Calculated properties

Compound	Symmetry	Functional	Remark	Estimated photon energy of 5d → 4f emission from trivalent cerium [eV]
rhombohedral NaGdS2 (sodium gadolinium sulfide)	R-3m, no. 166	an estimate of Ce³⁺'s light (PBEsol ΔSCF and a learned potential's force constants, scaled to measurement)	-	2.35
orthorhombic CaSc2O4 (calcium scandate)	Pnma, no. 62	an estimate of Ce³⁺'s light (PBEsol ΔSCF and a learned potential's force constants, scaled to measurement)	-	2.13
orthorhombic Ca2Al2O5 (dicalcium aluminate)	Ima2, no. 46	an estimate of Ce³⁺'s light (PBEsol ΔSCF and a learned potential's force constants, scaled to measurement)	-	2.74
stillwellite-type barium borophosphate	-	an estimate of Ce³⁺'s light (r²SCAN+U ΔSCF and a learned potential's force constants, scaled to measurement)	-	4.03
scheelite-type strontium tungstate	-	an estimate of Ce³⁺'s light (r²SCAN+U ΔSCF and a learned potential's force constants, scaled to measurement)	-	3.47
orthorhombic Gd3GaO6	Cmc21, no. 36	an estimate of Ce³⁺'s light (r²SCAN+U ΔSCF and a learned potential's force constants, scaled to measurement)	-	2.54
orthorhombic BaO3	Aea2, no. 41	an estimate of Ce³⁺'s light (PBEsol ΔSCF and a learned potential's force constants, scaled to measurement)	-	2.06
orthorhombic GdSeI	Pmmn, no. 59	an estimate of Ce³⁺'s light (PBEsol ΔSCF and a learned potential's force constants, scaled to measurement)	-	2.80
triclinic Lu4Hf3O12	P-1, no. 2	an estimate of Ce³⁺'s light (r²SCAN+U ΔSCF and a learned potential's force constants, scaled to measurement)	-	2.57
monoclinic Ba2MgO3	C2/c, no. 15	an estimate of Ce³⁺'s light (r²SCAN+U ΔSCF and a learned potential's force constants, scaled to measurement)	-	2.55
rhombohedral GdHBrF	R-3m, no. 166	an estimate of Ce³⁺'s light (PBEsol ΔSCF and a learned potential's force constants, scaled to measurement)	-	3.79
monoclinic KYSiS4	P21, no. 4	an estimate of Ce³⁺'s light (PBEsol ΔSCF and a learned potential's force constants, scaled to measurement)	-	2.61
yavapaiite-type BaZr(PO4)2	-	an estimate of Ce³⁺'s light (r²SCAN+U ΔSCF and a learned potential's force constants, scaled to measurement)	-	4.09
trigonal Sr3Ga3Ge2SbO14	P321, no. 150	an estimate of Ce³⁺'s light (PBEsol ΔSCF and a learned potential's force constants, scaled to measurement)	-	2.93
orthorhombic gadolinium scandate	-	an estimate of Ce³⁺'s light (PBEsol ΔSCF and a learned potential's force constants, scaled to measurement)	-	3.08
orthorhombic BaZnGeS4	I222, no. 23	an estimate of Ce³⁺'s light (PBEsol ΔSCF and a learned potential's force constants, scaled to measurement)	-	3.06
monoclinic BaGaAlO4	C2, no. 5	an estimate of Ce³⁺'s light (r²SCAN+U ΔSCF and a learned potential's force constants, scaled to measurement)	in a strongly distorted host	3.52
Sr3Al2O6	R-3	an estimate of Ce³⁺'s light (r²SCAN+U ΔSCF and a learned potential's force constants, scaled to measurement)	-	2.72
bixbyite gadolinium(III) oxide	-	an estimate of Ce³⁺'s light (r²SCAN+U ΔSCF and a learned potential's force constants, scaled to measurement)	-	1.89
LiSr4Si4N8F	P4nc	an estimate of Ce³⁺'s light (r²SCAN+U ΔSCF and a learned potential's force constants, scaled to measurement)	-	2.15
monoclinic Rb3GdBr6	C2/c, no. 15	an estimate of Ce³⁺'s light (r²SCAN+U ΔSCF and a learned potential's force constants, scaled to measurement)	-	3.29
monoclinic Lu6Ge4O17	P2/c, no. 13	an estimate of Ce³⁺'s light (r²SCAN+U ΔSCF and a learned potential's force constants, scaled to measurement)	-	2.63
orthorhombic Sr2BN2F	Pnma, no. 62	an estimate of Ce³⁺'s light (r²SCAN+U ΔSCF and a learned potential's force constants, scaled to measurement)	-	2.30
orthorhombic Y3O4Br	Cmcm, no. 63	an estimate of Ce³⁺'s light (PBEsol ΔSCF and a learned potential's force constants, scaled to measurement)	-	3.10